DFT results

Formula & Space group & Case & expt. & Theory & Cell volume per atom [A^3/atom] \\
\hline
Zr₃TaC₄ (zirconium tantalum carbide) & No. 221 & - & - & DFT-r2SCAN & 12.5 \\
Mn-Ir-Al compound Mn₃Ir₂Al₃ & No. 187 & +1% strain applied along the [0001] axis & - & SevenNet-0 (machine-learned potential) & 15.6 \\
HfNb₄N₅ (hafnium niobium nitride) & No. 71 & at 15 GPa & - & DFT-PBEsol & 10.2 \\
Cs₂NO₆P & No. 6 & - & - & DFT-PBEsol & 22.4 \\
Pb2ZrTiO4S2 & I4mm & - & - & DFT (LDA) & 16.8 \\
ordered Si₀.₅Ge₀.₅ & No. 156 & - & - & PET-OMAD-S (machine-learned potential) & 21.2 \\
Na2TaNbO6 & R3 & - & - & DFT (LDA) & 11.5 \\
Ag₂GePbSe₄ & No. 82 & - & - & MACE-MPA-0 (machine-learned potential) & 29.8 \\
HfTi₂IrSi₄ (hafnium titanium iridium silicide) & No. 6 & biaxially strained by -3% in the (001) plane & - & MACE-MPA-0 (machine-learned potential) & 14.7 \\
BaCaTi₂O₆ (barium calcium titanium oxide) & No. 25 & +1.5% strain applied along the [010] axis & - & DFT-r2SCAN & 12.4 \\
A15 Nb₃Sb & - & biaxially strained by -1% in the (111) plane & unstrained Nb3Sb (Pm-3n): volume = 18.19 Å³/atom (diffraction) & DFT-r2SCAN & 18.2 \\
BiGe₂SbTe₅ & No. 8 & - & - & PET-MAD-S 1.6 (machine-learned potential) & 32.8 \\